Computed values

moly disulfide (space group P6₃/mmc) by a calculation of masses (PBEsol's bands fitted to HSE06's, with spin-orbit coupling) → average hole effective mass (HSE06) 0.62 m₀, valence-band N_v*K* at the HSE06 level 1, HSE06 density-of-states hole mass m_dh 0.62 m₀, minimum effective mass of holes over all directions at the HSE06 level 0.54 m₀, HSE06-calculated hole mass m_h along the highest-mass direction 0.86 m₀, min[E_VB1(k) − E_VB2(k)] for the top two valence bands near the VBM (HSE06) 0.72 eV [experiment: hole mass 0.8 m_e (2H, in the basal plane, 20 K, ARPES)]